Computed values

[DFT (r2SCAN)] Ag3Mg4Rh [Im-3m]: total magnetic moment per atom = 0.0 μ_B/atom
[r²SCAN+rVV10] Ba2IrSr [Immm]: shear modulus of elasticity = 9 GPa, elastic modulus = 23 GPa
[r²SCAN+rVV10] O7Pb2Y2 [Fd-3m]: total magnetic moment per atom = 0.0 μ_B/atom
[r²SCAN+rVV10] InO6Sc3 [R-3]: calculated band gap = 4.6 eV
[hybrid DFT (HSE06)] B4WY [Pbam]: calculated direct band gap = 0.55 eV
[DFT (r2SCAN)] Co4FeTh [P-6m2]: total magnetic moment per atom = 1.4 μ_B/atom
[r²SCAN+rVV10] CS4Y5 [I4/m]: bulk modulus B0 = 102 GPa
[r²SCAN+U] SrV4O10 [P-1], (001) surface: energy of adsorption of H2O at a metal or metalloid ion site = -0.50 eV, energy of adsorption of NH3 at a metal or metalloid ion site = -0.59 eV, adsorption energy difference (H2O minus NH3) at a metal or metalloid cation site = 0.10 eV
[r²SCAN+rVV10] Cu5Si [P-62m]: bulk modulus B0 = 173 GPa
[DFT (LDA)] AgInS4Zn2(102) slab [I-42m]: E_surf = 0.6 J/m^2
[r²SCAN+rVV10] Pb2Mn3O8 [C2/m]: cell volume per atom = 13 Å3/atom
[r²SCAN+rVV10] CdCu2SSe3Si(010) slab [Cm]: E_surf = 0.7 J/m^2
[r²SCAN+rVV10] IrSr3 [Cmcm]: cell volume per atom = 36 Å3/atom
[DFT (r2SCAN)] CFe3 [P6_322]: E_f = 0.1 eV atom⁻¹; vs lab value: CFe3 (cementite, Pnma): formation enthalpy 21 kJ/mol
[DFT (r2SCAN)] NbNi4P4Ti4 [I4/m]: bulk modulus B0 = 201 GPa
[r²SCAN+rVV10] Ga4LiPu [P-6m2]: cell volume per atom = 19 Å3/atom
[DFT (r2SCAN)] Sc2Rh5Si [Pbam]: bulk modulus B0 = 200 GPa
[hybrid DFT (HSE06)] FeCH3PO3·H2O [P2_1]: calculated direct band gap = 4.13 eV
[DFT (r2SCAN)] cubic O3Y2 [Ia-3], spin-unpolarized: calculated band gap = 4.7 eV; vs lab value: O3Y2 (bixbyite, Ia-3): band gap 5.5 eV
[RPBE] FeS5Sm2Sr(112) slab [I4/mcm]: O adsorption energy (RPBE) = 0.25 eV, CO adsorption energy (RPBE) = -0.58 eV, energy of adsorption of O minus that of CO using the Hammer–Hansen–Nørskov revised PBE (RPBE) functional = 0.83 eV
[DFT (r2SCAN)] Y2Co2Si2C [C2/m], (20-3) surface: vacuum work function = 3.2 eV
[DFT-PBEsol] GaHf4N2(023) slab [Cmcm]: vacuum work function = 3.6 eV
[r²SCAN+rVV10] SrCu2Ga [R-3m]: ρ = 5.78 g cm⁻³, E_hull (compound itself excluded from the hull) = -9 meV/atom, cohesion energy = 3.57 eV atom⁻¹, density of states at the Fermi energy = 0.45 per eV per atom
[DFT (r2SCAN)] Ni3O8(10-11) slab [R-3]: r2SCAN Ead(HCOO) = 0.12 eV
[DFT (r2SCAN)] ordered Mg0.5Hg0.25Cd0.0625Zn0.1875S(001) slab [I-4m2]: E_surf = 0.7 J/m^2
[a learned potential (on structures that it relaxed and DFT didn't)] Mg3NiO4 [Pm-3m], ion: O, by: vacancy, directions: 1: diffusion barrier of oxygen vacancies along the easiest route, computed with a machine-learning force field (MLFF) = 2.35 eV
[the study of a defect (r²SCAN, against HSE06's band edges, with one trapped carrier's self-interaction removed)] tetragonal YOF [P4/nmm], Sr on Y's site: formation energy of the defect with the Fermi level at mid-gap, under growth conditions that favour it = 0.02 eV
[DFT (r2SCAN)] AgSc2Zr(102) slab [P4/mmm]: E_surf = 1.3 J/m^2
[DFT (r2SCAN)] F6InP(11-26) slab [R-3m] (remark: perhaps lowered by a distortion): E_surf = 0.1 J/m^2
[DFT (r2SCAN)] LaP16Pt16Y15 [Fmm2]: cell volume per atom = 19 Å3/atom
[DFT-PBEsol] C5Ta2Zr4 [C2/m]: Wulff-averaged surface energy = 2.11 J/m^2, relative area of the most exposed facet family in the Wulff construction = 63.8 %, Wulff shape flatness = 1, elongation ratio of the Wulff shape = 1.03, particle sphericity from the Wulff construction = 0.82, formation energy of a 5 nm nanoparticle = -0.627 eV atom⁻¹
[r²SCAN+rVV10] cubic AlSb(100) slab: E_surf = 1.0 J/m^2